DFT results

Crystal & Symmetry & System & Theory & Remark & Net moment [μB/atom] & experiment \\
\hline
NaCuF3 & Pnma & (001) surface, 10.7 Å film & r2SCAN+D4 & - & 0.20 & - \\
VZrS$_4$(010) surface & Pc & 6.0 Å film & r²SCAN & - & 0.17 & - \\
WHfMn$_2$O$_8$(010) surface & Cmmm & 3.5 Å film & r2SCAN+rVV10 & not the ground state & 0.67 & - \\
CuNi$_2$Co$_2$ & - & slab model of the (10$\bar{1}$0) surface, about 8 Å thick (on the ordered crystal's own axes), with Pt for the outermost Ni & r²SCAN & - & 1.00 & - \\
NiPd$_4$(101) surface & I4/mmm & 8.1 Å film & GGA-PBEsol & doubtful: two programs disagree under PBEsol & 0.45 & - \\
Ni$_5$O$_8$(100) surface & C2/m & 9.0 Å film & GGA-PBEsol & not the ground state & 0.26 & - \\
PrKTe$_4$(100) surface & P4/nbm & 10.2 Å film & GGA-PBEsol & - & 0.33 & - \\
IrMnTaTi & F$\bar{4}$3m & - & rMS-RPBEl & doubtful & 0.00 & - \\
MoNiO$_4$(110) surface & Cmcm & 4.7 Å film & HISS & - & 0.33 & - \\
MnCuGa & P-6m2 & (11-20) surface, 6.1 Å film & r²SCAN & - & 1.28 & - \\
PtMnGe(11$\bar{2}$0) surface & P$\bar{6}$m2 & 10.6 Å film & GGA-PBEsol & - & 1.23 & - \\
CrCu$_2$Na$_2$Te$_4$ & C2/m & - & r2SCAN+rVV10 & - & 0.30 & - \\
Al$_5$NiCo$_2$Ru$_2$(010) surface & Amm2 & 4.1 Å film & GGA-PBEsol & - & 0.24 & - \\
AlCuAuMn & F$\bar{4}$3m & - & DFT-LDA & - & 0.89 & - \\
IrCo$_3$Cr$_4$C$_2$ & Cm & - & r²SCAN & doubtful & 0.47 & - \\
Co$_4$Rh & I4/mmm & - & BEEF-vdW & - & 1.45 & - \\
VSCl & C2/m & atomically thin sheet, 2 layers & r2SCAN+D3(BJ) & - & 0.67 & - \\
Ni$_5$Fe$_3$ & Cmmm & - & DFT-LDA & - & 1.38 & - \\
UAs & Fm-3m & (001) surface, 17.1 Å film & GGA-PBEsol & - & 1.15 & - \\
Ni$_3$PdPtFe$_5$ & Amm2 & - & SOGGA & - & 1.62 & - \\
NiFeSe$_4$(010) surface & P2$_1$/c & 11.6 Å film & BEEF-vdW & - & 0.00 & - \\
Al$_3$NiFe$_4$ & Cmmm & - & MS-PBEl & doubtful & 0.01 & - \\
fct PtCo & - & - & DFT-LDA & - & 1.08 & net moment = 1.2 μB/atom \\
MgMnAu2 & P4/mmm & (110) surface, 9.1 Å film & BLYP & - & 1.02 & - \\